Computed values

[PET-OMat-S (machine-learned potential)] L12 TiNi3 [No. 221]: Hill-averaged shear modulus G_H = 92.43 GPa, VRH Young's modulus = 239.3 GPa, elastic stiffness coefficient c11 = 277.6 GPa, elastic stiffness coefficient c12 = 151.9 GPa, elastic stiffness coefficient c44 = 119.7 GPa, Poisson's ratio (Hill) = 0.294
[rMS-RPBEl] TaAg [P4/mmm]: average volume per atom = 17.1 A^3/atom
[HISS] orthorhombic silicon carbide (SiC) [No. 44]: average volume per atom = 10.6 A^3/atom; vs lab value: SiC (24-layer polytype, R3m): volume = 10.37 Å³/atom (diffraction)
[HSE06+D3] monoclinic HgPSeS2 [No. 12]: average volume per atom = 24.3 A^3/atom
[HSE06] monoclinic BaSrMo2O8 [No. 6], -1.6% isotropic strain within the (100) plane: calculated minimum direct band gap = 5.711 eV, strain energy = 1.211 meV atom⁻¹, average in-plane stress (tensile positive) = -0.707 GPa; vs lab value: BaSrMo2O8 (alloy, I41/a): band gap = 4.71 eV (nanostructure, UV-visible absorption)
[PET-OMat-S (machine-learned potential)] cubic Ba2AuP [No. 225]: Hill-averaged shear modulus G_H = 18.47 GPa, VRH Young's modulus = 47.39 GPa, elastic stiffness coefficient c11 = 75.56 GPa, elastic stiffness coefficient c12 = 16.82 GPa, elastic stiffness coefficient c44 = 13.42 GPa, Poisson's ratio (Hill) = 0.283
[PET-OMat-S+D3(BJ) (machine-learned potential)] monoclinic RbKSb2S4 [No. 5], ε_biax = +1.6% in the (001) plane, all other strains zero: lowest optical phonon frequency at Γ (imaginary shown as negative) = 43.93 cm⁻¹
[HSE06] Ruddlesden-Popper Ba2ZrO4, applied [110]–[001] shear of +4.5% (remark: doubtful: two programs disagree under PBEsol): distance from barium to the closest atom in its first coordination shell = 2.625 angstrom
[r²SCAN] monoclinic Mg2Pb4TeSSe4 [No. 12]: conduction-band effective mass = 0.22 mₑ
[BLYP] tetragonal TiAuGa2 [No. 123]: average volume per atom = 17.4 A^3/atom
[r2SCAN+SOC] rhombohedral SnCd3SeTe3 [No. 160] (remark: doubtful: it includes the strain energy of another functional's geometry): formation energy from the elements = -0.46 eV atom⁻¹
[HISS] tetragonal hafnium germanate (HfGeO4) [No. 113]: calculated minimum direct band gap = 5.625 eV, hole eff. mass (directional harmonic avg.) = 1.817 mₑ
[HSE06+D3(BJ)] orthorhombic InSbTe3 [No. 36]: calculated minimum direct band gap = 1.103 eV
[LDA] rhombohedral Ni2Ru3 [No. 166]: DOS within ~0.2 eV of E_F = 1.497 states/eV per atom
[HSE06] tetragonal HgHfPd [No. 129]: average volume per atom = 19.4 A^3/atom
[PBEsol+D3] monoclinic BaSr4N2Te2 [No. 12] (remark: doubtful: it relaxed to a cell whose proportions differ from the given one's by over 8%): formation energy from the elements = -1.25 eV atom⁻¹
[r2SCAN+D3(BJ)] monoclinic selenium (Se) [No. 12]: average volume per atom = 29.0 A^3/atom; vs lab value: Se (P21/c): volume = 30.13 Å³/atom (diffraction)
[PBEsol] cubic CaCu2In [No. 225]: lowest optical phonon frequency at Γ (imaginary shown as negative) = 78.20 cm⁻¹
[r²SCAN] monoclinic BeHgS2 [No. 8], +1.5% isotropic strain within the (001) plane (remark: without LO-TO splitting): highest Γ-point phonon frequency = 541 cm⁻¹
[r²SCAN] monoclinic indium(III) oxide (In2O3) [No. 12]: lowest optical phonon frequency at Γ (imaginary shown as negative) = 67.30 cm⁻¹, average high-frequency dielectric constant = 4.852, direction-averaged n(0) = 2.203; vs lab value: In2O3 (Ia-3): electronic permittivity = 4.08 (single crystal), refractive index = 1.95 (at 1250 nm)
[PBEsol+DMFT] hexagonal HfTiAl6 [No. 187]: maximum dynamically screened moment of a d shell in the paramagnetic state = 0.209 μB, maximum equal-time d-shell moment = 1.677 μB, quasiparticle mass renormalization = 1.083
[PBEsol] trigonal CsNaMg2Sb2 [No. 164]: conduction-band effective mass = 0.30 mₑ
[TASK] trigonal BaBeSbH [No. 156]: conduction-band effective mass = 0.56 mₑ
[HSE06] trigonal NbTa2W3 [No. 164]: DOS within ~0.2 eV of E_F = 0.774 states/eV per atom
[r²SCAN] Cd2HgZnSe3S [Pmm2], -1.2% biaxial strain in the (001) plane: average volume per atom = 26.2 A^3/atom
[HSE06] monoclinic Mo3Pt [No. 10]: average volume per atom = 15.3 A^3/atom; vs lab value: Mo3Pt (Pm-3n): volume = 15.50 Å³/atom (diffraction)
[r²SCAN] orthorhombic barium disilicide, +1.6% isotropic strain within the (010) plane (remark: doubtful): static dielectric constant = 17.5
[HSE06] cubic LiMgPtBi [No. 216]: average volume per atom = 18.2 A^3/atom
[r²SCAN] orthorhombic cobalt digermanide (CoGe2) [No. 64], applied [001]–[100] shear of +3.6%: DOS within ~0.4 eV of E_F = 0.397 states/eV per atom, strain energy = 4.109 meV atom⁻¹, shear stress = 2.591 GPa
[TPSSh] monoclinic In2BrCl [No. 6]: ΔE_mix vs. Cmcm InCl and Cmcm InBr = 6.606 meV atom⁻¹
[LAK] cubic NaLaRuH6 [No. 216]: conduction-band effective mass = 0.80 mₑ
[r²SCAN] trigonal Ga2BAs3 [No. 156]: calculated density = 5.266 g/cm³, average nearest-neighbour interatomic distance = 2.262 angstrom, lattice parameter a = 3.809 angstrom, lattice constant c = 9.412 angstrom, average nearest-neighbor distance at the 4-coordinate B site = 2.236 angstrom